With DFT-PBEsol, we obtain for trigonal Ca2AsCl (P3m1, No. 156) a volume of 29.1 Å³/atom.
With DFT-PBE, we obtain for cadmoselite (CdSe) a volume of 30.1 Å³/atom. In experiments on CdSe (P63mc), the volume is 28.05 Å³/atom (diffraction).
Calculations on orthorhombic AlBN2 (Pmm2, No. 25) (P = 3 GPa) with r2SCAN+rVV10 yield a volume of 10.1 Å³/atom.
With PET-OMat-S (machine-learned potential), we obtain for Ba2ZrPbO6 (Fm-3m) (+1.5% biaxial strain in the (111) plane) a volume of 16.1 Å³/atom.
With DFT-PBEsol, we obtain for orthorhombic MoGeSi (Pnma, No. 62) (ε_biax = -1.2% in the (001) plane) a volume of 14.5 Å³/atom.
Calculations on alpha-quartz SiO2 (P3221) (+3% uniaxial strain along [0001]) with PET-MAD-S 1.6 (machine-learned potential) yield a volume of 12.9 Å³/atom. As measured, unstrained SiO2 (P3221) has a volume of 12.55 Å³/atom (diffraction).
Calculations on CsCl-type AgBr (Pm-3m) with r2SCAN+D3(BJ)+SOC yield a volume of 22.1 Å³/atom. Measurements on AgBr (Fm-3m) find a volume of 24.07 Å³/atom (diffraction).
With DFT-PBE, we obtain for HgSO4 (F-43m) a volume of 25.7 Å³/atom. In the lab, HgSO4 (Pmn21) shows a volume of 12.65 Å³/atom (diffraction).
Calculations on monoclinic WS2 (P2_1/c, No. 14) (uniaxial [001] strain of -2%) with AM05 yield a volume of 16.5 Å³/atom. As measured, unstrained WS2 (R3m) has a volume of 17.74 Å³/atom (diffraction).
With PET-OMat-S+D3(BJ) (machine-learned potential), we obtain for rhombohedral Bi2Te2Se (R3m, No. 160) (uniaxial [1-100] strain of +1.6%) a volume of 32.1 Å³/atom.
Calculations on D022 TaGa3 with PET-OMAD-S (machine-learned potential) yield a volume of 15.4 Å³/atom. Experimentally, it has a volume of 16.05 Å³/atom (diffraction).
With DFT-PBE, we obtain for orthorhombic In5Al2SbAs6 (Imm2, No. 44) a volume of 28.9 Å³/atom.
With PET-OMat-S (machine-learned potential), we obtain for rhombohedral IrCo3Si4 (R3, No. 146) a volume of 11.6 Å³/atom.
With DFT-r2SCAN, we obtain for monoclinic AuIn (Cm, No. 8) a volume of 21.5 Å³/atom.
Calculations on TlGaSSe (P3m1) with PBE+D3(BJ) yield a volume of 25.8 Å³/atom.
With DFT-PBEsol, we obtain for Mg3CdZn2O6 (Cm) a volume of 12.5 Å³/atom.